Computed values

tetragonal V₃Ge (space group P4/mmm) / r²SCAN / mean atomic volume: 13.3 Å^3/atom [lab value: V3Ge (Pm-3n): volume = 13.48 Å³/atom (diffraction)]
orthorhombic ordered CdSe₀.₆Te₀.₄ (space group Imm2), -1.6% biaxial strain parallel to (010) / bond-order (force field) (remark: without LO-TO splitting) / top zone-centre optical mode: 228 1/cm
hexagonal CsS (space group P-6m2) / HSE / theoretical VBM–CBM gap: 2.52 eV
InYScAl (space group F-43m) / GGA-PBEsol (remark: without LO-TO splitting) / top zone-centre optical mode: 233 1/cm
orthorhombic SrPtZn₂Ga (space group Imm2) / GGA-PBEsol / softest optical mode frequency at q = 0 (negative if unstable): 72.69 1/cm / e-ph coupling constant: 0.538 / electron mean free path at 300 K: 6.317 nm
Mg3CdSe4 (space group P-43m) / GGA-PBEsol / S-wave velocity of the polycrystalline material: 1.964 km/s / Debye temperature ΘD from the average sound velocity: 220.4 K
tetragonal Y₂RuAgC (space group P4/mmm) / optB88-vdW / theoretical VBM–CBM gap: 0.00 eV
monoclinic ordered InSe₀.₅S₀.₅ (space group Cm) / PBEsol+D3 / theoretical minimum vertical band gap: 1.389 eV